First-principles data

Task: estimate the PBEsol result for Ga2Al2BP5 [R3m, #160] (remark: doubtful).
Answer: static dielectric constant 11.5

Q: What does HSE06 give for NbMo7C4 [P3m1]?
A: The heat of formation is -0.17 eV per atom.

As measured, unstrained InAs (F-43m) has a volume of 27.79 Å³/atom (diffraction).
Q: What does PBEsol give for rock-salt indium(III) arsenide [Fm-3m, #225] (-4.5% [110] uniaxial strain)?
A: The V/N is 22.2 Å3/atom.

Task: estimate the LDA result for H5NI2 [Imm2, #44] (remark: without LO-TO splitting).
Answer: ω_max(Γ) 3043 cm-1